First-principles data

CoPd₂ [No. 71]
functional: r²SCAN
E_form: 0.0 eV/atom

NaLiCrO4 [Cmcm]
functional: HSE
computed minimum direct energy gap: 4.15 eV

Ba₂SnTe₃ [No. 44]
functional: HSE
computed electronic band gap: 2.3 eV

Mg₂VB₆ [No. 166]
functional: GGA-PBE
total magnetic moment per atom: 0.0 μB/atom

Cs₂AcSe₂ [No. 166], compare: mixture
functional: BEEF-vdW against the same mixture
BEEF-vdW energy relative to the mixture of competing phases: 35 meV per atom

FeCo₅Pt₂ [No. 123]
functional: r²SCAN
cell volume per atom: 12 Å³ per atom

W3Te2SeS3 [Cm]
functional: r²SCAN+D4
E_form: -0.5 eV/atom

Ca₂CrNbO₆ [No. 14]
functional: GGA-PBE
total magnetic moment per atom: 0.0 μB/atom

CaBiS₂I [No. 12]
functional: HSE
computed electronic band gap: 2.5 eV

PrNiO₃ [No. 62]
functional: r²SCAN
remark: 4f levels left out
computed minimum direct energy gap: 0.88 eV

HfPd₂CdSb₂ [No. 122]
functional: r²SCAN
E_form: -0.6 eV/atom

TlPaS3 [Fd-3m]
functional: HSE
computed minimum direct energy gap: 2.50 eV

Na5(CN)(CN2)2 [I4mm]
functional: r²SCAN
E_form: -0.5 eV/atom

Ni₂TaGa [No. 139], no spin
functional: r²SCAN
mass density: 11.67 g/cc
E_coh: 5.31 eV/atom
electronic DOS g(EF): 0.646 per eV per atom

kesterite Ag₂FeSnS₄
functional: r²SCAN
cell volume per atom: 23 Å³ per atom
observed: Ag2FeSnS4 (I-42m): volume 22.57 Å³/atom (diffraction)

Cr2VO6 [Pna21]
functional: r²SCAN+U+rVV10
site magnetic moment (max.): 2.13 Bohr magnetons
magnetization: 0.67 T
energy of the lowest non-ferromagnetic order relative to the ferromagnetic state: 25 meV per magnetic atom